First-principles data

compound	space group	system	functional	remark	result	experiment
Ni-Ag-Cu compound NiAgCu2	P4/mmm, no. 123	-	LDA	doubtful	density of states within about 0.2 eV of the Fermi energy 0.533 states/eV per atom; average Fermi velocity 4.914 10⁵ m/s	-
NaMoSO	R3m	+2% biaxial strain in the (0001) plane	PET-OMAD-S (machine-learned potential)	-	volume 14 Å³ per atom	-
Li3MoI6 (lithium molybdenum iodide)	Fm-3m, no. 225	pressure: 15 GPa	PBEsol	-	cell parameter a 9.979 Å; crystal density 5.870 g cm⁻³; ⟨dNN⟩ 2.669 Å	-
GaAlSe3 (gallium aluminum selenide)	Cm, no. 8	-	PBE	-	directionally averaged hole effective mass (harmonic mean) 0.874 m_0	-
ZnGeSi2N4	I-4, no. 82	pressure: 3 GPa	PBE	-	density of states within about 0.2 eV of the Fermi energy 0.083 states/eV per atom	-
Fe-Pd compound FePd3	Pm-3m, no. 221	using the FeCo3 cell parameters	PBE	-	elastic modulus C12 524.7 GPa; elastic modulus C44 260.2 GPa; highest spin magnetic moment among all atomic sites 2.876 Bohr magnetons; Voigt-Reuss-Hill Poisson ratio ν_VRH 0.368; polycrystalline longitudinal elastic wave velocity vl 7.603 km/s; polycrystalline shear wave velocity 3.476 km/s	unstrained FePd3 (Cu3Au type, Pm-3m): ordered moment 2.72 μB (for Fe, ordered state)
BiSb3Se4Te2	Pm, no. 6	-3% (001) biaxial strain	PBE+D3	-	directionally averaged hole effective mass (harmonic mean) 0.184 m_0; elastic strain energy 13.62 meV/atom; average of the two in-plane principal stresses (tension taken as positive) -2.444 GPa	-
Ga4P3As	P-4m2, no. 115	-	HSE06	-	theoretical lowest direct band-gap energy E_dir 2.111 eV	-
6H-silicon carbide	-	+1% uniaxial strain parallel to [11-20]	PBE	-	strain averaged over the two transverse directions -0.143 %	-
Pb4S2SeTe	R3m, no. 160	-3% (0001) biaxial strain	PBE	-	cell parameter a 4.249 Å; c 44.28 Å; crystal density 7.911 g cm⁻³; ⟨dNN⟩ 3.034 Å; shortest bond length from Pb to its first coordination sphere 2.985 Å; longest Pb–neighbour distance in the first coordination sphere 3.227 Å	-
2H-tungsten diselenide	-	-2.4% uniaxial strain parallel to [0001]	optB88-vdW	without LO-TO splitting	top zone-centre optical mode 297 cm-1	unstrained WSe2 (P63/mmc): highest zone-centre phonon 310 cm⁻¹ (resonant Raman scattering)
BN (boron nitride)	P-6m2, no. 187	-	GFN1-xTB (tight binding)	-	volume 9 Å³ per atom	BN (F-43m): volume 5.91 Å³/atom (diffraction)